crystal; symmetry; system; functional; remark; result; experiment
NaHf₃N₄; No. 166; -; DFT (PBEsol); -; "elastic shear modulus 107 GPa; Young's modulus 263 GPa"; -
AgSbSe; No. 62; -; HSE06 hybrid DFT; -; computed band-gap energy 0.61 eV; -
InGa3Sb2As2; C2; -; r²SCAN+rVV10; -; computed band-gap energy 0.42 eV; -
Ni₂In₂O₇; No. 227; -; r²SCAN+U; -; formation energy -1.29 eV/atom; -
NaLi₂In₃Rh₄F₂₄; No. 148; -; HSE06 hybrid DFT; -; computed smallest direct gap 3.82 eV; -
V₃O₅ (trivanadium pentoxide); No. 2; -; r²SCAN+U; -; "largest atomic magnetic moment 1.53 μB; volume magnetization μ0M 0.71 T; energy of the lowest non-ferromagnetic order relative to the ferromagnetic state 10 meV per magnetic atom"; V3O5 (P2/c): ordered moment 1.05 μB (for V, 1.5 K, neutron powder diffraction)
Ta₁₂MoO₃₃; No. 5; -; HSE06 hybrid DFT; -; formation energy -2.87 eV/atom; -
Ta₄Ni₂Rh₃Ir₇; No. 115; -; r2SCAN meta-GGA; -; formation energy -0.66 eV/atom; -
BaTiSiO₅; No. 15; -; HSE06 hybrid DFT; -; net spin moment 0.00 Bohr magnetons per atom; -
ordered Na₀.₅Li₁.₅O; No. 129; -; r2SCAN meta-GGA; -; "elastic shear modulus 62 GPa; Young's modulus 148 GPa"; -
LuTi₅Pt₅AuGe₆; No. 160; -; r2SCAN meta-GGA; -; mean atomic volume 17.8 Å^3/atom; -
Sr₂TeF₂; No. 164; -; HSE06 hybrid DFT; -; computed smallest direct gap 2.60 eV; -
Cu2HgSnSe3S; Cm; -; r²SCAN+rVV10; -; net spin moment 0.00 Bohr magnetons per atom; -
Cs₇AsTe₂; No. 11; -; r²SCAN+rVV10; -; mean atomic volume 51.0 Å^3/atom; -
NiGe₂O₆; No. 136; -; r²SCAN+rVV10; -; bulk modulus B0 258 GPa; -
Zn₃₀GeTe₂₄S₅; No. 5; -; HSEsol; the magnetic order is undecided; net spin moment 0.03 Bohr magnetons per atom; -
TaCo3; P63/mmc; (10-10) surface; r2SCAN meta-GGA; -; E_vac − EF 4.55 eV; -
Rb₂UO₄ (rubidium uranate); No. 139; -; r2SCAN meta-GGA; -; formation energy -2.84 eV/atom; formation enthalpy -452 kcal/mol, or -2.8001 eV/atom (298 K, solution-reaction calorimetry)
CoBeP; No. 62; -; r2SCAN meta-GGA; -; net spin moment 0.00 Bohr magnetons per atom; -
BiSb₃O₆; No. 2; -; r2SCAN meta-GGA; -; "elastic shear modulus 25 GPa; Young's modulus 57 GPa"; -
Al₂WO₆; No. 150; fluorine interstitial defect; r²SCAN, against HSE06's band edges; -; "donor CTL below the CB minimum 1.64 eV; acceptor level above the VBM 2.39 eV; distance of the deepest charge transition level from the closer band edge 1.64 eV"; -
Sc₃SbTe₃; No. 214; temperature: 1200; PET-MAD, by classical dynamics at 300 K; -; linear thermal expansion coefficient at 300 K from molecular dynamics with a universal interatomic potential 14.0 ×10⁻⁶ K⁻¹; -
BSe (boron monoselenide); No. 36; -; r²SCAN+rVV10; -; "elastic shear modulus 34 GPa; Young's modulus 81 GPa"; -
CoNi₂; No. 166; -; r2SCAN meta-GGA; -; "largest atomic magnetic moment 2.01 μB; volume magnetization μ0M 1.22 T; magnitude of the spin polarization at the Fermi level 70 %; energy of the lowest non-ferromagnetic order relative to the ferromagnetic state 31 meV per magnetic atom"; -